Computed values

Within TASK, Al₅As₄Sb [R3m] is found to have a calculated bandgap energy of 1.4 eV. Within PBEsol, NaCd₂GaS₄ [I-42m] is found to have a conduction-band effective mass of 0.18 m_0. Y₂CoPtC [P4/mmm] was studied in PET-OMat-S (machine-learned potential) (remark: without LO-TO splitting), where its highest-frequency Γ mode without LO–TO splitting equals 826 cm⁻¹. ZrTe [P4/nmm] (-1.2% biaxial strain in the (001) plane) was studied in r²SCAN+D3(BJ), where its atomic volume equals 25 Å³/atom. When unstrained ZrTe (P-6m2) is measured, the volume is 23.68 Å³/atom (diffraction).